Computed values

Calculations on Mn2SeSO8 (space group Amm2) (spins ferromagnetic) with PBEsol+U yield a largest atomic spin magnetic moment of 4.221 Bohr magnetons. With WC, we obtain for Ni4AgCuSn2 (space group R3m) (remark: doubtful: it includes the strain energy of another functional's geometry) an E_f of -0.01 eV atom⁻¹. With PET-MAD-S 1.6 (machine-learned potential), we obtain for WMoO6 (space group P4mm) (-0.5% biaxial strain in the (001) plane) (remark: without LO-TO splitting) an ω_max(Γ) of 1007 cm^-1. Calculations on hexagonal Cd2SeTe (space group #187) with MACE-MPA-0 (machine-learned potential) yield an atomic volume of 26.4 Å3/atom. With r²SCAN, we obtain for Na3TaO8 (space group I-42m) a conduction-band effective mass of 1.74 m_0. Calculations on rhombohedral TiSiC2 (space group #160) with PBEsol (remark: doubtful) yield a conduction-band effective mass of 0.78 m_0. Calculations on orthorhombic ZrO2 (space group #68) (on the lattice of TiO2) with PBEsol yield a total (electronic + ionic) dielectric constant of 30.3. When ZrO2 (phase not stated) is measured, the static permittivity is 25 (gate dielectric). With PBEsol, we obtain for tetragonal Tl2CsScF6 (space group #87) (at 2 GPa) a conduction-band effective mass of 0.50 m_0. With PBEsol, we obtain for wurtzite CdTe (-1% biaxial strain in the (0001) plane) (remark: without LO-TO splitting) an ω_max(Γ) of 147 cm^-1. As measured, unstrained CdTe (F-43m) has a highest zone-centre phonon of 141 cm⁻¹ (Raman scattering). With PBEsol, we obtain for orthorhombic LaCoO2S (space group #25) an E_f of -1.97 eV atom⁻¹. Calculations on BiSbSe4 (space group Cmmm) with MACE-MPA-0 (machine-learned potential) yield an atomic volume of 30.9 Å3/atom. With PBEsol, we obtain for Rh (space group Fm-3m) (at 12 GPa) a DOS within ~0.2 eV of EF of 1.182 states/eV per atom, a Fermi velocity averaged over the Fermi surface of 6.570 10⁵ m/s and a m.p. of 2626 K. In experiments on Rh (ccp, Fm-3m) at ambient pressure, the melting point is 1960 °C, or 2233 K. Calculations on orthorhombic NaLiSi2 (space group #44) (at 1.5 GPa) with PBE yield an a of 4.475 Å, a lattice parameter b of 6.893 Å, a c lattice constant of 6.269 Å, a mass per unit volume of 1.479 g/cm3, a mean distance to the closest neighbouring atom of 2.494 Å and a shortest center-to-vertex distance in the Na coordination polyhedron of 2.812 Å. Calculations on Li2NbAsO6 (space group R3) with SevenNet-l3i5 (machine-learned potential) yield a bulk elastic modulus of 80 GPa. With rSCAN, we obtain for InAl3O6 (space group Pm) a theoretical band gap Eg of 2.13 eV. With PBE, we obtain for a sheet of Al2SeS (+2% biaxial strain in its plane) an E_vac − E_VBM of 5.88 eV. With LDA, we obtain for orthorhombic HfNb2TiO8 (space group #35) (-3% uniaxial strain along [001]) (remark: doubtful) a DOS within ~0.4 eV of EF of 0.490 states/eV per atom. Calculations on monoclinic WMoGe2Si2 (space group #8) (-2% biaxial strain in the (001) plane) with PBEsol yield a maximum first-shell W–neighbour separation r_max of 2.713 Å and a perpendicular strain ε⊥ along the (001) normal of 0.738 %. With PBE+D3(BJ), we obtain for orthorhombic B4NPAs2 (space group #25) (at 3 GPa) (remark: doubtful: the k-mesh, or the interpolation on it, may be too coarse) an a of 3.109 Å, a c lattice constant of 5.445 Å, a shortest center-to-vertex distance in the P coordination polyhedron of 1.760 Å and a maximum first-shell P–neighbour separation r_max of 1.772 Å. With PET-OMat-S (machine-learned potential), we obtain for monoclinic La3Al3N2O6 (space group #8) (-1.2% uniaxial strain along [001]) an atomic volume of 15.3 Å3/atom. With PBE, we obtain for PbSi3CGe3 (space group R3m) (at 3 GPa) a DOS within ~0.2 eV of EF of 0.267 states/eV per atom. With PBE+D3(BJ), we obtain for rhombohedral NbPCl (space group #160) a theoretical band gap Eg of 0.00 eV. Calculations on cubic Mg3CdO4 (space group #221) (at 4.5 GPa) with revPBE yield a theoretical band gap Eg of 1.30 eV. With r²SCAN+D3(BJ), we obtain for Cd2I3Cl (space group R-3m) (+1.6% biaxial strain in the (0001) plane, other dimensions held) (remark: doubtful) a hole effective mass mh* harmonically averaged over directions of 0.721 m_0. With PET-OMat-S (machine-learned potential), we obtain for orthorhombic GaAlPSb (space group #25) a bulk elastic modulus of 59 GPa. With PET-MAD-S 1.6+D3(BJ) (machine-learned potential), we obtain for GaAl2P3 (space group Cc) (+1.2% biaxial strain in the (010) plane) a total energy per atom referenced to zero strain of 3.283 meV per atom and an avg. in-plane stress (+ = tension) of 2.096 GPa. Calculations on monoclinic Cu2SnS3 (space group #9) with PET-OMat-S (machine-learned potential) yield an atomic volume of 20.4 Å3/atom. Measurements on Cu2SnS3 (Cc) find a volume of 20.11 Å³/atom (diffraction). Calculations on rhombohedral Co4GeSi3 (space group #146) (+1% biaxial strain in the (10-10) plane) with PET-OMat-S+D3(BJ) (machine-learned potential) yield an atomic volume of 11.0 Å3/atom. With PBEsol, we obtain for MnNiBr4 (space group P4/nbm) a mass per unit volume of 5.240 g/cm3, a mean distance to the closest neighbouring atom of 2.448 Å, an a of 6.651 Å, a c lattice constant of 6.208 Å and a mean radius of the first coordination shell around the bromine site of 2.367 Å. Calculations on rhombohedral KCo3Al8O17 (space group #160) with PBE+U yield an atomic volume of 10.9 Å3/atom. With HSE06@PBE, we obtain for chalcopyrite LiInTe2 (space group I-42d) a theoretical lowest direct bandgap of 2.141 eV. Experimentally, it has a band gap of 1.46 eV (chalcopyrite). Calculations on orthorhombic ScNbB4 (space group #47) with MACE-MPA-0 (machine-learned potential) yield a polycrystalline shear modulus in the Voigt-Reuss-Hill approximation of 201.1 GPa and an E_VRH of 473.3 GPa.